Task: estimate the DFT (PBEsol) result for high-temperature BaSiO₃.
Answer: average volume per atom 15.8 Å^3/atom

Task: estimate the PBEsol+D3 result for a sheet of Sn₃SSe₅ [Cm] (layer number N = 1).
Answer: orientationally averaged effective hole mass (harmonic average) 0.386 m_0

Q: What does DFT (PBE) give for the (11-20) surface of CdZnTe2 [P3m1] (8.8 Å film)?
A: The VBM depth below vacuum is 5.36 eV.

Q: What does AM05 give for NiCuAl(0 1 0) [Cm] (d_slab = 4.1 Å)?
A: The density of states within about 0.2 eV of the Fermi energy is 0.834 states/eV per atom.

Q: What does DFT (PBE) give for Sn₂GePb(112̄0) [P3m1] (d_slab = 4.6 Å)?
A: The electron affinity χ is 4.12 eV.

Q: What does DFT-LDA give for a sheet of MoSeS?
A: The formation energy is -0.89 eV per atom.

Task: estimate the PBE+D3 result for the (100) surface of LaBiOSe2 [P4/nmm] (4.1 Å film) (remark: doubtful: it includes the strain energy of another functional's geometry).
Answer: surface energy per unit area 0.50 J/m^2

Q: What does GW (G0W0 from PBE) give for InGaS₃ [R3c]?
A: The computed band gap is 1.08 eV.
Experiment gives InGaS3 (P61) a band gap of 2.73 eV (imaging spectroscopic ellipsometry).

Q: What does DFT (PBE) give for Na₄AgCl₅ [Immm]?
A: The cell parameter a is 4.021 Å, the unit-cell parameter b is 5.660 Å, the unit-cell edge length c is 19.97 Å, the calculated density is 2.756 g/cm³, the average nearest-neighbor distance is 2.821 Å and the shortest interatomic distance is 2.816 Å.

Task: estimate the r2SCAN meta-GGA result for a sheet of ordered Al₀.₂₅Ga₀.₇₅Te.
Answer: average nearest-neighbor distance 2.555 Å, thickness between the outermost atoms 3.574 Å, cell parameter a 5.420 Å, unit-cell parameter b 7.928 Å, average distance d_avg from Al to the 4 nearest atoms 2.611 Å and average distance d_avg from Ga to the 4 nearest atoms 2.640 Å

Q: What does DFT (PBEsol) give for CsTiCl₃ [Pm3̄m] (remark: not the ground state)?
A: The average volume per atom is 25.0 Å^3/atom.

Task: estimate the DFT (PBEsol) result for Al₂S₃(0001) [R3̄c] (d_slab = 10.9 Å).
Answer: VBM depth below vacuum 6.99 eV